formula & space group & system & functional & remark & result & experiment \\
\hline
AlGaBAs$_{3}$ & No. 6 & Se atom occupying an As lattice site (Se$_{As}$) (site 6 of 6), 1 in 24 & HSE06 & - & calculated largest energy gap near the Fermi level 1.229 eV; calculated energy gap between occupied and unoccupied states 0.000 eV & - \\
indium orthotantalate & No. 12 & Hf atom occupying a Ta lattice site (Hf$_{Ta}$), 1 in 6 & HSE06 & - & calculated largest energy gap near the Fermi level 2.903 eV; calculated energy gap between occupied and unoccupied states 2.194 eV; net spin magnetisation per cell 1 μ_B; largest atomic spin magnetic moment 0.834 μ_B & - \\
Ga$_{7}$P$_{3}$As$_{4}$ & No. 146 & Bi atom occupying an As lattice site (Bi$_{As}$) (site 2 of 2), 1 in 8 & r2SCAN+D4 & - & calculated largest energy gap near the Fermi level 1.214 eV; calculated energy gap between occupied and unoccupied states 1.214 eV & - \\
GaInB$_{2}$N$_{4}$ & No. 121 & neutral antisite Ga on the In sublattice (Ga$_{In}$), 72-atom cell & r²SCAN & - & calculated largest energy gap near the Fermi level 2.436 eV; calculated energy gap between occupied and unoccupied states 2.436 eV & - \\
Sr4GeS5 & I4 & - & CAM-B3LYP & doubtful: the cell's symmetry or starting geometry may have kept it from a lower structure & calculated largest energy gap near the Fermi level 6.189 eV; calculated energy gap between occupied and unoccupied states 6.189 eV & - \\
NiNaAsO$_{4}$ & No. 148 & H atom occupying an O lattice site (H$_{O}$) (3-fold site), 1 in 24 & r²SCAN & - & calculated largest energy gap near the Fermi level 1.559 eV; calculated energy gap between occupied and unoccupied states 1.559 eV & - \\
ordered In$_{0.5}$Ga$_{0.5}$N & No. 7 & - & HSE06 & - & calculated largest energy gap near the Fermi level 1.622 eV; calculated energy gap between occupied and unoccupied states 1.622 eV & In0.5Ga0.5N (alloy, wurtzite, P63mc): band gap = 1.75 eV (film, 295 K, optical absorption) \\
Br1 F2 K1 Pb1 & C2/c & substitutional Rb impurity at the K site, 1 in every 6 substituted & HSE06 & - & calculated largest energy gap near the Fermi level 5.104 eV; calculated energy gap between occupied and unoccupied states 5.104 eV & - \\
InAlAs2 & P3m1 & Si substituting for Al, 1 in 9 & HSE06 & - & calculated largest energy gap near the Fermi level 0.933 eV; calculated energy gap between occupied and unoccupied states 0.000 eV & - \\
Be2SnGeAs4 & I-4 & Ga substituting for Ge, 1 in 4 & LDA & - & calculated largest energy gap near the Fermi level 0.462 eV; calculated energy gap between occupied and unoccupied states 0.000 eV & - \\
MnS & Cmc21 & - & LDA & - & calculated largest energy gap near the Fermi level 1.290 eV; calculated energy gap between occupied and unoccupied states 1.290 eV & - \\
greenockite (cadmium monosulfide) & - & Sn atom occupying a Cd lattice site (Sn$_{Cd}$), 1 in 24 & r2SCAN0 & - & calculated largest energy gap near the Fermi level 2.097 eV; calculated energy gap between occupied and unoccupied states 2.097 eV & undoped CdS (greenockite, P63mc): band gap = 2.4 eV \\
strontium monoaluminate & No. 173 & F atom occupying an O lattice site (F$_{O}$) (site 2 of 4), 1 in 24 & HSE06 & - & calculated largest energy gap near the Fermi level 5.352 eV; calculated energy gap between occupied and unoccupied states 0.000 eV & undoped SrAl2O4 (P21): optical gap = 6.5 eV (onset of fundamental absorption in VUV spectra) \\
dicadmium stannate & No. 55 & - & evGW@r2SCAN & - & calculated largest energy gap near the Fermi level 1.915 eV; calculated energy gap between occupied and unoccupied states 1.915 eV & - \\
yttrium scandium aluminum nitride (Y$_{6}$ScAlN$_{8}$) & No. 10 & neutral vacant Y site (Va$_{Y}$) (site 3 of 4), 32-atom cell & r²SCAN & - & calculated largest energy gap near the Fermi level 1.100 eV; calculated energy gap between occupied and unoccupied states 0.000 eV & - \\
cesium silver hafnium selenide (Cs$_{2}$Ag$_{2}$HfSe$_{4}$) & No. 21 & - & HSE12 & - & calculated largest energy gap near the Fermi level 3.010 eV; calculated energy gap between occupied and unoccupied states 3.010 eV & - \\